Calculated properties

Cu3TaSe2S2 (Cmm2) (+2% biaxial strain in the (001) plane) was studied in DFT-PBEsol, where its longest Se–neighbour distance in the first coordination sphere equals 2.485 Å and its strain component in the direction normal to (001) equals -0.613 %.
Within DFT-PBE, Li$_{3}$NbS$_{2}$Te$_{2}$ (Cmm2) is found to have a heat of formation of -0.86 eV/atom.
TiSiO$_{4}$ (C2) was studied in HSEsol, where its calculated E$_{g}$^dir equals 5.519 eV.
Within DFT-PBEsol, InGa$_{3}$AlSbAs$_{4}$ (Cm) is found to have a volume per atom of 25.0 Å3/atom.
Al₂YLuO₆ (R32) (biaxially strained by +1.5% in the (101̄0) plane) was studied in DFT-PBEsol (remark: doubtful: the cells may differ in a second way, such as a distortion that only some of them made, so their differences needn't come from the stated change), where its strain-induced change in total energy equals 3.336 meV per atom and its average in-plane normal stress (+ tensile, − compressive) equals 4.376 GPa.
Ga$_{3}$InP$_{4}$ (P3m1) was studied in PBE0@PBE, where its calculated E$_{g}$^dir equals 2.377 eV.
rock-salt ScS (Fm$\bar{3}$m) was studied in SCAN, where its volume per atom equals 17.7 Å3/atom. In the lab, it shows a volume of 17.23 Å³/atom (diffraction).
Within HSE06@PBE, WMoS$_{3}$Te (P3m1) is found to have a calculated energy gap of 0.58 eV.
SbB$_{7}$P$_{8}$ (Imm2) was studied in DFT (LDA), where its D(E) averaged from about 0.4 eV below to about 0.4 eV above E$_{F}$ equals 0.218 states/eV per atom.
ErYAg$_{6}$ (R$\bar{3}$m) was studied in DFT-PBE, where its D(E) averaged from about 0.2 eV below to about 0.2 eV above E$_{F}$ equals 2.438 states/eV per atom, its spin polarisation near the Fermi level equals -80.83 % and its largest on-site spin moment equals 2.441 μ_B.
Al$_{2}$AsSb (R3m) ((0001)-plane biaxial strain: -0.75%) was studied in DFT (LDA), where its volume per atom equals 25.3 Å3/atom.
SrCaTi$_{2}$O$_{6}$ (I$\bar{4}$2m) (at 2 gigapascals) was studied in DFT-PBEsol, where its volume per atom equals 11.2 Å3/atom.
Within DFT-PBEsol, Sn$_{3}$Zn$_{2}$S$_{5}$ (I4/mmm) (remark: without LO-TO splitting) is found to have a highest optical phonon frequency at Γ of 291 1/cm.
HfZrVTe$_{6}$ (P3m1) (under uniaxial strain of +4.5% in the [1$\bar{1}$00] direction, other dimensions fixed) was studied in PBE+D3(BJ), where its D(E) averaged from about 0.2 eV below to about 0.2 eV above E$_{F}$ equals 0.492 states/eV per atom, its spin polarisation near the Fermi level equals 42.36 %, its largest on-site spin moment equals 1.439 μ_B and its σ$_{uniaxial}$ (tensile > 0) equals 2.923 GPa.
CoPtNi (Imm2) (under uniaxial strain of +0.75% in the [100] direction) was studied in DFT-PBEsol, where its calculated energy gap equals 0.00 eV.
BaSrTi$_{2}$O$_{6}$ (Amm2) ((001)-plane biaxial strain: +3%) was studied in DFT-PBEsol, where its cell length a equals 8.084 Å, its length of lattice vector b equals 5.749 Å, its c lattice constant equals 5.508 Å, its crystallographic density D$_{x}$ equals 5.406 g/cm^3, its average nearest-neighbor distance equals 2.067 Å and its minimum first-shell distance around Sr equals 2.641 Å.
Si2GeO6 (C2) (+1% uniaxial strain along [010], other dimensions held) was studied in DFT-PBE, where its conduction-band effective mass equals 0.55 m_e.
Hf$_{2}$GeSiO$_{8}$ (I$\bar{4}$) was studied in DFT-PBEsol, where its heat of formation equals -2.98 eV/atom.
Within PBE+D3(BJ), ZrTe$_{5}$ (Cmcm) is found to have a polycrystalline shear modulus in the Voigt-Reuss-Hill approximation of 11.83 GPa, a modulus of elasticity (Hill average) of 30.92 GPa and a Poisson's ratio (Voigt–Reuss–Hill average) of 0.307. In the lab, ZrTe5 (Cmcm) shows a Young's modulus of 110 GPa (orthorhombic, single crystal, 298 K, approximate value, flexural mode, vibrating reed).
In$_{2}$Ga$_{3}$Al$_{3}$N$_{8}$ (Pm) was studied in mBJ, where its directional harmonic mean hole mass ⟨1/m$_{h}$*⟩⁻¹ equals 0.826 m_e.
Within WC, BaCaTi2O6 (P4mm) (remark: doubtful) is found to have a directional harmonic mean hole mass ⟨1/m$_{h}$*⟩⁻¹ of 1.536 m_e.
Within DFT-r2SCAN, SnSi5C6 (P3m1) (at 6 GPa) is found to have a directional harmonic mean hole mass ⟨1/m$_{h}$*⟩⁻¹ of 0.609 m_e.
Within DFT-r2SCAN, Sn$_{4}$Si$_{4}$C$_{5}$Ge$_{3}$ (Pm) ((100)-plane biaxial strain: -0.75%) is found to have a cell length a of 6.394 Å, a length of lattice vector b of 3.506 Å, a c lattice constant of 12.00 Å, a crystallographic density D$_{x}$ of 5.342 g/cm^3, an average nearest-neighbor distance of 2.072 Å and a minimum first-shell distance around Si of 1.884 Å.
CdZnBi$_{4}$ (F222) was studied in DFT-PBE (remark: doubtful), where its D(E) averaged from about 0.2 eV below to about 0.2 eV above E$_{F}$ equals 0.156 states/eV per atom.
LaScAl$_{2}$O$_{6}$ (R32) was studied in DFT-PBE, where its lowest optical phonon frequency at Γ (imaginary shown as negative) equals -201.9 1/cm.
Mn2CoNi (Pmmm) was studied in MEAM (force field), where its volume per atom equals 11.5 Å3/atom.
CdZnSSe (P3m1) ((0001)-plane biaxial strain: +1%) was studied in PET-OMat-S (machine-learned potential), where its lowest optical phonon frequency at Γ (imaginary shown as negative) equals 48.34 1/cm.
BiTaS$_{4}$ (Cmmm) was studied in MACE-MPA-0 (machine-learned potential), where its lowest optical phonon frequency at Γ (imaginary shown as negative) equals -60.83 1/cm.
Within DFT-PBEsol, MnTi$_{2}$S$_{2}$Se$_{2}$ (C2/m) is found to have a DOS at E$_{F}$ of 0.485 states/eV per atom, a spin polarisation near the Fermi level of -37.56 % and a largest on-site spin moment of 3.260 μ_B.
SnSi5 (Imm2) (-1% biaxial strain in the (001) plane) was studied in DFT-PBEsol, where its strain-induced change in total energy equals 2.085 meV per atom and its average in-plane normal stress (+ tensile, − compressive) equals -1.485 GPa.
WMoSeSTe2 (P3m1) was studied in GLLB-SC, where its directional harmonic mean hole mass ⟨1/m$_{h}$*⟩⁻¹ equals 1.064 m_e.
LiMnCrF6 (P42nm) was studied in PBE+U, where its magnetic moment equals 0.89 μ_B/atom. When LiMnCrF6 (phase not stated) is measured, the saturation moment per atom is 0.456 μB (4.2 K).